| crystal | symmetry | case | method | remark | result | measured |
|---|---|---|---|---|---|---|
| Ba<sub>2</sub>CoGa | R3m | - | r2SCAN+rVV10 | doubtful | average electron speed at the Fermi level 1.953 10⁵ m/s | - |
| ordered Mg<sub>0.75</sub>Zn<sub>0.25</sub>O | P3m1 | -0.75% biaxial strain in the (0001) plane | GGA-PBEsol | - | volume per atom 11.8 Å³ per atom | - |
| Ti<sub>2</sub>Ag | I4/mmm | - | PET-OMat-S (machine-learned potential) | - | E<sub>f</sub> -0.08 eV/atom | formation enthalpy = -6.901 kJ/mol (powder, direct synthesis calorimetry) |
| TiNb<sub>2</sub> | Cmmm | - | r²SCAN | - | electronic density of states near the Fermi level (within about 0.2 eV) 1.505 states/eV per atom | - |
| MgBi<sub>2</sub>O<sub>6</sub> | P-31m | - | GGA-PBEsol | - | C<sub>33</sub> 109.7 GPa; C<sub>44</sub> 45.70 GPa; isotropic Poisson ratio (VRH) 0.302; polycrystalline P-wave velocity 4.626 km s⁻¹; isotropic aggregate V<sub>S</sub> 2.462 km s⁻¹; Debye temperature from elastic constants 349.0 K | - |
| TiSe<sub>3</sub> | Cmcm | - | rVV10 | - | volume per atom 22.6 Å³ per atom | - |
| TaW<sub>3</sub> | P4/mmm | - | r²SCAN | - | E<sub>f</sub> -0.09 eV/atom | - |
| LaHf2Zn | P4/mmm | - | optB88-vdW | doubtful: it includes the strain energy of another functional's geometry | E<sub>f</sub> 0.03 eV/atom | - |
| Al<sub>5</sub>As<sub>3</sub>Bi<sub>2</sub> | R3m | on the lattice of Al5As3Sb2 | PBE0 | - | calculated energy band gap 1.33 eV | - |
| AlO₆Sr₂Ti | No. 225 | - | GGA-PBEsol | - | volume per atom 11.3 Å³ per atom | - |
| ordered YZn<sub>2</sub>Al<sub>0.5</sub>Ga<sub>1.5</sub> | C222 | - | PET-OMat-S (machine-learned potential) | - | lowest zone-center optical phonon frequency (negative if imaginary) 47.50 cm-1 | - |
| Mn5Hg3S8 | P3m1 | - | GGA-PBEsol | not the ground state | lowest zone-center optical phonon frequency (negative if imaginary) 15.78 cm-1 | - |
| SrCuGa2Sn | Imm2 | - | HSE | - | calculated energy band gap 0.00 eV | - |
| α-ThSi2-type LaGe<sub>2</sub> | I4<sub>1</sub>/amd | - | MS2 | - | calculated energy band gap 0.00 eV | band gap = 0 eV (ThSi2 type (tI12), a metal, no gap) |
| ordered Mg<sub>0.6</sub>Hg<sub>0.4</sub>Te | R3m | at 4 GPa | HSE | - | calculated minimum vertical band gap 1.452 eV | - |
| Zr<sub>2</sub>SnPtSe<sub>8</sub> | P3m1 | +3% biaxial strain in the (0001) plane | rVV10 | - | volume per atom 26.0 Å³ per atom | - |